| compound | symmetry | case | functional | remark | B0 [GPa] | measured |
|---|---|---|---|---|---|---|
| face-centered cubic platinum | - | - | PBEsol | doubtful | 291 | bulk modulus = 276 GPa (fcc, 298 K, annealed) |
| ordered WSe1.5Te0.5 | Pmc21 | - | PET-OMat-S+D3(BJ) (machine-learned potential) | - | 53 | - |
| HfSiC2 | R3m | - | PET-OMAD-S (machine-learned potential) | - | 166 | - |
| ZrSSe | R3m | using the SnSSe cell parameters | PBE | doubtful: differences from other cells or methods may come from unequal k-meshes, smearings or other settings | 32 | - |
| lanthanum niobate | P2/c | using the YNbO4 cell parameters | PBEsol | - | 222 | LaNbO4 (C2/c): bulk modulus = 111 GPa (high-pressure study to 3.3 GPa) |
| B1 barium telluride | - | - | MACE-MPA-0 (machine-learned potential) | - | 31 | bulk modulus = 29.4 GPa (high-pressure x-ray diffraction) |
| K2MnCoF6 | P4/mmm | - | PET-OMat-S (machine-learned potential) | not the ground state | 65 | - |
| TiAlAs2 | P-4m2 | - | SevenNet-l3i5 (machine-learned potential) | - | 69 | - |
| CsCl-type YIr | - | - | r2SCAN | - | 140 | - |
| TaCu5 | P6322 | - | PET-MAD-S 1.6 (machine-learned potential) | - | 162 | - |
| zinc-blende CdTe | F-43m | - | PBEsol | - | 42 | bulk modulus = 42 GPa (cubic ZnS type, mean cation polyhedral modulus, equals crystal's by symmetry) |
| Sn3ZnO4 | Pmm2 | - | PBE+D3(BJ) | - | 31 | - |